Computed values

Compound	Symmetry	System	Theory	Remark	Result	measured
ordered Mg<sub>0.75</sub>Hg<sub>0.25</sub>Te	P-43m	-	r2SCAN	-	density 4.76 g/cm^3; energy relative to competing phases 9 meV atom⁻¹; E<sub>coh</sub> 2.67 eV atom⁻¹	-
Sc<sub>3</sub>GeSe<sub>2</sub>(103) slab	Immm	-	r²SCAN+rVV10	-	E<sub>vac</sub> − E<sub>F</sub> 3.44 eV	-
ScSeS	P-1	-	HSE06	-	computed E<sub>gap</sub> 1.77 eV	-
ordered Hg<sub>0.4</sub>Cd<sub>0.4</sub>Zn<sub>0.2</sub>Te	C2	-	r²SCAN+rVV10	-	hydrogenic donor binding energy 3.3 meV; effective donor Bohr radius a<sub>D</sub> 150.3 angstrom; effective static dielectric constant seen by a point charge 14.7	-
spinel-type AlFe<sub>2</sub>O<sub>4</sub>	-	-	r2SCAN	-	density 4.77 g/cm^3; energy relative to competing phases 65 meV atom⁻¹; E<sub>coh</sub> 5.61 eV atom⁻¹; density of states at the Fermi level 0.47 per eV per atom	-
Pt<sub>3</sub>Ge<sub>2</sub>(102) slab	Pnma	-	r2SCAN	on (102), with the saddle 0.32 eV below the gas	r2SCAN activation energy for H<sub>2</sub>S dissociation from the gas phase 0.00 eV	-
ZrSb2	Pnnm	(051) surface	r2SCAN	-	surface energy σ 0.88 J/m²	-
TiAl3-type InPd<sub>3</sub>(213) slab	I4/mmm	-	r2SCAN	-	surface energy σ 1.48 J/m²	-
rosiaite-type MnSb<sub>2</sub>O<sub>6</sub>	-	-	r²SCAN+U	-	magnetization M 0.00 μ_B/atom	saturation moment per atom = 0.5444 μB (powder, in a saturating field, 2.4 K, pulsed-field magnetisation up to 25 T)
AgZn2InTe4	I-42m	-	an optimally tuned hybrid with spin-orbit coupling	-	computed E<sub>gap</sub> 1.54 eV	-
CrCaO<sub>3</sub>	Pnma	double counting: following, kelvin: 600	r²SCAN+DMFT at 600 K	-	relative DMFT spectral weight of the magnetic ions at the poorer gap edge (taken as 0 for no gap or a gap set by a wide band) 0.00 %	-
ordered Cu<sub>2</sub>Sn<sub>0.25</sub>Si<sub>0.75</sub>S<sub>3</sub>	P1	-	B3LYP	-	cell volume per atom 19.5 Å³/atom	-
Ag<sub>32</sub>ZrSc<sub>31</sub>	Im-3m	-	r2SCAN	-	shear modulus G 32 GPa; Young modulus 86 GPa	-
Ti<sub>5</sub>Cs<sub>2</sub>O<sub>11</sub>	C2/m	-	r2SCAN	-	density 4.00 g/cm^3; energy relative to competing phases 0 meV atom⁻¹; E<sub>coh</sub> 6.25 eV atom⁻¹	-
W5B18P	P3m1	-	r2SCAN	-	cell volume per atom 9.2 Å³/atom	-
orthorhombic V<sub>2</sub>Mn<sub>3</sub>O<sub>8</sub>	-	-	r2SCAN	-	magnetization M 0.00 μ_B/atom	-
Ga<sub>4</sub>HgAs<sub>4</sub>S	R3m	-	HSE06	-	computed min. direct gap 1.16 eV; computed E<sub>gap</sub> with SO coupling 1.05 eV	-
Hf5NiSn3	P63/mcm	-	LDA	-	shear modulus G 69 GPa; Young modulus 178 GPa	-
La<sub>3</sub>Ba<sub>2</sub>Si<sub>7</sub>	P-62m	-	r2SCAN	-	magnetization M 0.00 μ_B/atom	-
InSiSe3	P-31m	-	HSE06	-	computed min. direct gap 2.11 eV; computed E<sub>gap</sub> with SO coupling 1.62 eV	-
ZrLu<sub>2</sub>O<sub>5</sub>	P-1	-	HSEsol	-	formation energy from the elements -3.72 eV atom⁻¹	-
Zr3Ge	P42/n	-	LDA	-	density 7.24 g/cm^3; energy relative to competing phases 8 meV atom⁻¹; density of states at the Fermi level 0.99 per eV per atom	-
BiLaO<sub>4</sub>	P2<sub>1</sub>/c	-	HSE06	-	computed E<sub>gap</sub> 3.08 eV	-
Cu16MnMo7O32	P1	-	r2SCAN	-	magnetization M 0.02 μ_B/atom	-